In the lab, WSSe (R3m) shows an optical gap of 1.77 eV (film, 1 layer, 295 K, micro-photoluminescence peak). N12-SX gives WSSe [P3m1] (-0.75% biaxial strain in the (0001) plane) a calculated band gap of 1.29 eV. HSE06 gives CaAu4As2 [R-3m] (on the lattice of CaAu4Sb2) a calculated band gap of 0.00 eV.